Computed values

Crystal	Symmetry	System	Functional	Result	experimental value
WC	P63mc	on the lattice of WN	PET-MAD-S 1.6 (machine-learned potential)	bulk modulus K 329 GPa	unstrained WC (P-6m2): bulk modulus 384 GPa (multi-anvil XRD equation of state)
SrPbHfTiO6	I-4	-	DFT (r2SCAN)	computed direct band gap 3.094 eV	-
GaN	-	+1% [1-100] uniaxial strain	DFT (PBEsol)	E_strain 0.984 meV per atom; σ (uniaxial, tension positive) 2.890 GPa	-
W2Mo2S7Se	P3m1	ε_biax = -1.5% in the (0001) plane	MACE-MPA-0+D3(BJ) (machine-learned potential)	E_strain 8.507 meV per atom; mean biaxial stress (tension positive) -5.199 GPa	-
B2 FeTi	-	-	DFT (PBEsol)	near-Fermi-level density of states (DOS, window half-width ≈ 0.2 eV) 0.305 states/eV per atom; mean Fermi velocity ⟨v_F⟩ 4.604 10⁵ m/s; Hill shear modulus 101.0 GPa; Hill-averaged Young's modulus 261.2 GPa; stiffness matrix element C11 414.9 GPa; stiffness matrix element C12 107.9 GPa	C11 310 GPa (B2 (CsCl type), ultrasonic resonance and velocity), C12 86 GPa (B2 (CsCl type), ultrasonic resonance and velocity)
W5Mo2	Fmmm	-	SevenNet-0 (machine-learned potential)	Hill shear modulus 26.19 GPa; Hill-averaged Young's modulus 76.28 GPa	-
HfTiO4	Pmmm	+1.5% [010] uniaxial strain	DFT (r2SCAN)	longest O–neighbour distance in the first coordination sphere 2.115 angstrom; average strain perpendicular to the loading direction -0.188 %	-
Cd3S2Se	P3m1	-	hybrid DFT (HSE06)	computed direct band gap 1.535 eV	-